Calculated properties

hexagonal CdTe, +1% biaxial strain in the (0001) plane | PET-OMat-S (machine-learned potential) | lowest zone-center optical phonon frequency (negative if imaginary): 29.40 cm⁻¹
LaYFe₂O₆ [P4/mmm, No. 123] | optB88-vdW | density of electronic states g(E) within roughly 0.2 eV on either side of the Fermi level: 0.547 states/eV per atom | spin polarization ratio near the Fermi energy: -70.75 % | maximum local spin moment: 2.409 μB
LiCaAgAl [F-43m, No. 216], at 10 GPa | PET-OMAD-S (machine-learned potential) | lowest zone-center optical phonon frequency (negative if imaginary): 159.3 cm⁻¹
KLaZr₂O₆ [I-42m, No. 121] | LDA | calculated smallest direct gap: 3.632 eV
Ag₂CuSn [Pmm2, No. 25], -1% uniaxial strain along [001] | PBEsol | volume per atom: 16.8 Å^3/atom
L12 PtFe₃ [Pm-3m, No. 221] | PBEsol | density of electronic states g(E) within roughly 0.2 eV on either side of the Fermi level: 1.113 states/eV per atom | spin polarization ratio near the Fermi energy: -42.45 % | maximum local spin moment: 2.610 μB; vs expt.: ordered moment = 2.7 μB (for Fe)
HfTa₃O₈ [Pmmm, No. 47], -3% uniaxial strain along [010] | PET-MAD-S 1.6 (machine-learned potential) | strain-induced change in total energy: 13.21 meV atom⁻¹ | tension-positive uniaxial stress: -12.35 GPa
Li₂MgCd [P6₃/mmc, No. 194] | r2SCAN | ΔE_f: -0.08 eV per atom
ZnTe [F-43m, No. 216] | LDA | Voigt–Reuss–Hill shear modulus: 26.33 GPa | Young's modulus (Voigt–Reuss–Hill average): 68.18 GPa | single-crystal elastic constant C11: 78.19 GPa | single-crystal elastic constant C12: 43.87 GPa | single-crystal elastic constant C44: 35.09 GPa; vs expt.: shear modulus = 23.5 GPa, Young's modulus = 64 GPa (zincblende, isotropic polycrystal average), C11 = 71 GPa (sphalerite, single crystal), C12 = 40.9 GPa (cubic), C44 = 30.8 GPa (cubic)
Ge₂SSe [Amm2, No. 38] | HSE03 | calculated smallest direct gap: 1.118 eV; vs expt.: Ge2SSe (alloy, Pnma): smallest direct gap = 1.38 eV (polarised absorption and photoreflectance)
Si₃GeO₈ [C2, No. 5], +2.25% shear strain between [010] and [001] | PBEsol | electron effective mass: 0.60 m₀
AgAl [R-3m, No. 166], -1.2% biaxial strain in the (0001) plane | PET-OMAD-S (machine-learned potential) | strain-induced change in total energy: 4.188 meV atom⁻¹ | mean in-plane normal stress in the tension-positive convention: -3.034 GPa
Fe3Pt2Co3 [P-4m2], -1% biaxial strain in the (001) plane | PBE | lattice strain Δd/d_0 of the (001) planes: 1.216 %
FeTe [Cmcm, No. 63], on the lattice of VTe | rVV10 | density of electronic states g(E) within roughly 0.4 eV on either side of the Fermi level: 1.474 states/eV per atom | maximum local spin moment: 2.329 μB; vs expt.: unstrained FeTe (P4/nmm): ordered moment = 2.3 μB (for Fe, approximate)
rock-salt GeS | PBEsol | unit-cell edge length a: 5.336 Å | ρ: 4.576 g/cm³ | mean NN distance: 2.668 Å | minimum distance from Ge to its nearest neighbors: 2.668 Å | first-shell Ge bond distance (max.): 2.668 Å; vs expt.: GeS (amorphous): density = 3.31 g/cm³ (red-brown form, specific gravity)
CaTiO₂Te [P3m1, No. 156] | PBE | density of electronic states g(E) within roughly 0.2 eV on either side of the Fermi level: 0.244 states/eV per atom | Voigt–Reuss–Hill shear modulus: 29.55 GPa | Young's modulus (Voigt–Reuss–Hill average): 79.37 GPa | single-crystal elastic constant C11: 115.0 GPa | single-crystal elastic constant C12: 76.42 GPa | single-crystal elastic constant C13: 61.28 GPa
Na4SnO4 [P-1], +2% uniaxial strain along [001], other dimensions held | PBE0@PBE | calculated VBM–CBM gap: 4.34 eV
W3GeSi5 [Fmm2], at 12 GPa | LDA | density of electronic states g(E) within roughly 0.2 eV on either side of the Fermi level: 0.085 states/eV per atom
NiNb2S5 [Cmcm], -0.75% biaxial strain in the (010) plane | LDA | density of electronic states g(E) within roughly 0.4 eV on either side of the Fermi level: 0.291 states/eV per atom
Au₄InP [F-43m, No. 216] | MACE-MPA-0 (machine-learned potential) | ΔE_f: 0.25 eV per atom
SnGeS₂Se₂, sheet | MS2 | VBM depth below vacuum: 6.10 eV
Sn3Si5Ge8 [Cm], Cm order with 50% unlike pairs | PET-OMat-S (machine-learned potential) | volume per atom: 24.6 Å^3/atom
hcp Co [P63/mmc] | PBE | density of electronic states g(E) within roughly 0.2 eV on either side of the Fermi level: 0.893 states/eV per atom | ⟨v_F⟩: 3.358 10⁵ m/s | spin polarization ratio near the Fermi energy: -65.70 % | maximum local spin moment: 1.591 μB; vs expt.: ordered moment = 1.71 μB (powder, for Co)
W₂Se₃S, sheet, +1% biaxial strain in its plane | HSE06 (remark: doubtful) | VBM depth below vacuum: 5.80 eV